Computed values

In4GaSb3As2 (space group No. 8) / PBE (remark: doubtful: it includes the strain energy of another functional's geometry) / energy of mixing from In4GaSb5 and In4GaAs5 in the Imm2 structure 10.16 meV/atom
Bi2Te2S (space group No. 160), 2D form, 2 monolayers / PBE+D3 (remark: doubtful) / electron affinity 4.11 eV
NbSiC2(11-20) slab (space group No. 160), 8.0 Å slab / optB88-vdW (remark: doubtful: it includes the strain energy of another functional's geometry) / surface energy 1.91 J/m2
SnSi2Ge3 (space group P3m1), neutral Si vacancy (site 2 of 2), 24-atom cell / WC / density of states within about 0.4 eV of the Fermi level 0.230 states/eV per atom
PbCd5S5Te (space group Cm) / PBEsol / mean distance from S to its 3 nearest neighbours 2.556 Å
HfTiO4 (space group No. 119), substitutional vanadium impurity at the Ti site, 1/5 substitution / PBEsol / substitution energy 2.74 eV
WMo2S4Se2 (space group No. 8) / PBE+D3(BJ) (remark: doubtful) / mean electron effective mass 0.57 m_e
NaCl-type TlBr / PBEsol / lattice constant a 6.554 Å / density 6.708 g/cm³ / mean distance to the nearest neighbour 3.277 Å / mean distance from Br to its 6 nearest neighbours 3.277 Å; vs measured: TlBr (Fm-3m): a = 6.56 Å (film); TlBr (cubic, Pm-3m): density 7.5 g/cm³